compound & symmetry & case & theory & result & expt. \\
\hline
SbNiS3 & C2/m & - & rVV10 & lowest optical phonon at the zone centre (negative if imaginary) 58.58 cm⁻¹ & - \\
rutile (titanium(IV) oxide) & - & -1% uniaxial strain along [001] & DFT (PBEsol) & lowest optical phonon at the zone centre (negative if imaginary) 96.66 cm⁻¹; mean electronic relative permittivity 7.893; long-wavelength refractive index (mean over directions) 2.809 & unstrained TiO2 (P42/mnm): electronic permittivity = 6.34 (average over crystal directions); unstrained TiO2 (rutile, P42/mnm): refractive index = 2.903 (at 589 nm, higher of two principal indices) \\
trigonal TiAsCl & P3m1 & +1% biaxial strain in the (0001) plane, other dimensions held & PET-OMAD-S+D3(BJ) (machine-learned potential) & lowest optical phonon at the zone centre (negative if imaginary) 170.7 cm⁻¹ & - \\
tetragonal WSi2 & I4/mmm & -1% uniaxial strain along [100] & DFT (PBEsol) & lowest optical phonon at the zone centre (negative if imaginary) 266.3 cm⁻¹ & - \\
rhombohedral tellurium(VI) oxide (TeO3) & R-3c & - & PBE+D3(BJ) & lowest optical phonon at the zone centre (negative if imaginary) 157.2 cm⁻¹ & - \\
orthorhombic Sr2RuO2S2 & Imm2 & - & SevenNet-l3i5 (machine-learned potential) & lowest optical phonon at the zone centre (negative if imaginary) -119.8 cm⁻¹ & - \\
tetragonal AgO4I & I-42m & +1% biaxial strain in the (001) plane, other dimensions held & PBE+D3(BJ) & lowest optical phonon at the zone centre (negative if imaginary) 72.73 cm⁻¹ & - \\
orthorhombic stannic sulfide (SnS2) & Ibam & - & optB88-vdW & lowest optical phonon at the zone centre (negative if imaginary) 54.92 cm⁻¹ & - \\
CaSrZrSnO6 & P4/mmm & - & MACE-MPA-0 (machine-learned potential) & lowest optical phonon at the zone centre (negative if imaginary) -134.7 cm⁻¹ & - \\
NiCuAl2 & P4/mmm & -0.5% biaxial strain in the (100) plane & MACE-MPA-0 (machine-learned potential) & lowest optical phonon at the zone centre (negative if imaginary) 135.0 cm⁻¹ & - \\
wurtzite AlP & P63mc & +2% uniaxial strain along [1-100] & PET-OMAD-S (machine-learned potential) & lowest optical phonon at the zone centre (negative if imaginary) 96.34 cm⁻¹ & - \\
rhombohedral ordered Ga0.5Al0.5P0.5Sb0.5 & R3m & - & DFT (PBE) & lowest optical phonon at the zone centre (negative if imaginary) 69.94 cm⁻¹ & - \\
tetragonal InSnTe2 & P4/mmm & - & vdW-DF-cx & lowest optical phonon at the zone centre (negative if imaginary) 37.35 cm⁻¹ & - \\
AlBN2 & P3m1 & -1.2% uniaxial strain along [0001] & DFT (PBEsol) & lowest optical phonon at the zone centre (negative if imaginary) 301.6 cm⁻¹; mean electronic relative permittivity 4.905; long-wavelength refractive index (mean over directions) 2.215; birefringence (extraordinary less ordinary index) -0.011 & - \\
Ni9Pt2Co & P4/mmm & - & EAM (force field) & lowest optical phonon at the zone centre (negative if imaginary) 79.16 cm⁻¹ & - \\
orthorhombic In3PAs2 & Imm2 & - & PET-OMat-S (machine-learned potential) & lowest optical phonon at the zone centre (negative if imaginary) 53.81 cm⁻¹ & - \\
tetragonal Na3Cl2Br & I4/mmm & +1% biaxial strain in the (110) plane & PW91 & lowest optical phonon at the zone centre (negative if imaginary) 62.56 cm⁻¹ & - \\
tetragonal SnZn2S3 & I4/mmm & - & PET-MAD-S 1.6 (machine-learned potential) & lowest optical phonon at the zone centre (negative if imaginary) -118.2 cm⁻¹ & - \\
Bi2CrNiO6 & P4mm & - & SevenNet-0 (machine-learned potential) & lowest optical phonon at the zone centre (negative if imaginary) -142.7 cm⁻¹ & - \\
Ga3AlN4 & P3m1 & - & MACE-MPA-0 (machine-learned potential) & lowest optical phonon at the zone centre (negative if imaginary) 103.2 cm⁻¹ & - \\
w-boron nitride & - & -0.8% uniaxial strain along [11-20] & DFT (PBE) & lowest optical phonon at the zone centre (negative if imaginary) 472.1 cm⁻¹; mean electronic relative permittivity 4.611 & unstrained BN (cubic, F-43m): electronic permittivity = 4.5 (300 K) \\
orthorhombic Hf3GeO8 & Cmmm & - & MACE-MPA-0+D3(BJ) (machine-learned potential) & lowest optical phonon at the zone centre (negative if imaginary) 79.60 cm⁻¹ & - \\
rock-salt caesium chloride & - & +2% biaxial strain in the (001) plane & DFT (PBEsol) & lowest optical phonon at the zone centre (negative if imaginary) 81.85 cm⁻¹; mean electronic relative permittivity 2.452; long-wavelength refractive index (mean over directions) 1.566; birefringence (extraordinary less ordinary index) 0.012 & unstrained CsCl (Pm-3m): electronic permittivity = 2.63 (290 K); unstrained CsCl (rock-salt, Fm-3m): refractive index = 1.534 (at 589 nm, high-temperature phase) \\
SnSi3Ge4 & P-43m & - & DFT (LDA) & lowest optical phonon at the zone centre (negative if imaginary) 69.73 cm⁻¹ & - \\